1. AlH3 (aluminium hydride) in R-3c, -1.6% biaxial strain in the (0001) plane: DFT (PBE) a-axis length 4.419 Å, unit-cell edge length c 11.88 Å [measured: unstrained AlH3 (R-3c): a = 4.449, c = 11.804 Å (powder)]
2. ZrTa2Si6 (zirconium tantalum silicide) in C222: LDA+SOC (remark: doubtful: it includes the strain energy of another functional's geometry) formation enthalpy -0.58 eV per atom
3. ordered W0.5Mo0.5Se1.75Te0.25 in Pm: PBE0 calculated largest energy gap near the Fermi level 2.040 eV, calculated energy separation between the highest filled and lowest empty states 2.040 eV
4. ordered Mg0.2Zn0.8O in Cm, neutral Zn vacancy (site 3 of 4), 30-atom host supercell: DFT-LDA total magnetic moment per cell 2 μ_B, largest single-site spin moment (m_max) 0.312 μ_B
5. Na3In2CoO6 (sodium indium cobalt oxide) in C2/m, (010) face, 9.4 Å thick layer: DFT-LDA (remark: doubtful: it includes the strain energy of another functional's geometry) specific surface energy 1.49 J m⁻²
6. Co3Si2 (cobalt silicide) in P-6m2, (11-20) face, 7.5 Å thick layer: DFT (PBEsol) specific surface energy 2.13 J m⁻²
7. ordered MoSe0.5Te1.5 in P3m1, neutral Te vacancy (site 1 of 3), 24-atom host supercell: HSEsol calculated largest energy gap near the Fermi level 0.326 eV, calculated energy separation between the highest filled and lowest empty states 0.326 eV, total magnetic moment per cell 0.000 μ_B, largest single-site spin moment (m_max) 0.031 μ_B
8. Sc5InN6 (scandium indium nitride) in Cmmm, O at the N position (site 3 of 4), substitution level 1/12: MACE-MPA-0 (machine-learned potential) ΔE_sub -3.21 eV
9. ordered In0.75Ga0.25Se in Pm: optB88-vdW mean atomic volume 30.0 Å³/atom
10. ZnSnO3 in C2/m, (001) surface, 17.7 Å film: DFT (PBEsol) CBM depth below vacuum 6.41 eV
11. intermetallic V3Al in Pm-3n, neutral Al vacancy, 32-atom supercell, V-rich conditions: SevenNet-l3i5 (machine-learned potential) formation enthalpy 2.21 eV
12. Ga3PAsSb in P3m1, Sn substituting for Ga (next to 1 P and 3 Sb), 8.33% Sn: DFT (PBEsol) a-axis length 4.104 Å, unit-cell edge length c 10.04 Å, mean distance between the dopant and its 4 nearest neighbours 2.690 Å, change in average atomic volume 3.039 %